Computed values

r2SCAN meta-GGA gives TiO [P-62m] a lattice parameter a of 4.978 angstrom, a c of 2.868 angstrom, a density ρ of 5.170 g/cm³, a mean nearest-neighbor separation of 2.008 angstrom, a distance from titanium to the closest atom in its first coordination shell of 1.963 angstrom and a distance from titanium to the furthest atom in its first coordination sphere of 2.097 angstrom. As measured, it has a = 4.994, c = 2.877 Å (single crystal, X-ray diffraction). As measured, TiO (NaCl structure, Fm-3m) has a density of 4.93 g/cm³ (about 16% of lattice sites vacant).
DFT (PBEsol) predicts that cubic NbCoCu4 [F-43m, no. 216] has a density of states N(E) averaged over approximately EF ± 0.2 eV of 0.426 states/eV per atom, a VRH shear modulus G of 77.81 GPa, an E_Hill of 206.5 GPa, an elastic stiffness constant C11 of 322.6 GPa, an elastic stiffness constant C12 of 137.7 GPa and an elastic stiffness constant C44 of 69.32 GPa.